First-principles data

Crystal  Symmetry  System  Functional  Remark  Volume [Å³/atom]  measured
TiPtSe4  P-3m1  -1% biaxial strain parallel to (0001)  GFN1-xTB (tight binding)  doubtful: it relaxed to a cell whose proportions differ from the given one's by over 8%  19  -
ordered Sn0.5Si0.5O2  Cmmm  at 6 gigapascals  MACE-MPA-0 (machine-learned potential)  -  10  -
NiFe  Pmmn  +1% biaxial strain parallel to (001)  PET-OMat-S (machine-learned potential)  -  11  unstrained NiFe (P4/mmm): volume 11.49 Å³/atom (diffraction)
AgAuCu2In8  P422  -  PBEsol  -  20  -